Simulation summary

With DFT (r2SCAN), we obtain for CuInI4 (copper indium iodide) (C2/m) (remark: doubtful: it includes the strain energy of another functional's geometry) a ΔHf of -0.6 eV per atom.

Calculations on intermetallic La2Cu2AlGa5 (Amm2) (+1.2% strain applied along the [001] axis) with PET-OMat-S (machine-learned potential) yield an atomic volume of 20 Å^3/atom.

With rev-vdW-DF2, we obtain for Ge3SeS5 (R3) a calculated smallest direct gap of 0.560 eV.

With DFT (PBEsol), we obtain for intermetallic CoPt3 (P4/nmm) a magnetic moment per atom of 0.5 μ_B/atom. In experiments on Co0.25Pt0.75 (Pm-3m), the saturation moment per atom is 0.61 μB.

With hybrid DFT (HSE06), we obtain for V5InC2 (vanadium indium carbide) (Immm) a ΔHf of -0.4 eV per atom.

With DFT (r2SCAN), we obtain for intermetallic W3VMn8 (P3m1) a ΔHf of 0.2 eV per atom.

Calculations on ZnHgSi2P4 (I-4) with SOGGA11 yield a calculated band gap Eg of 1.2 eV.

Calculations on RbFeCl3 (rubidium iron chloride) (Pm-3m) with PBEsol+SOC yield a magnetic moment per atom of 0.0 μ_B/atom.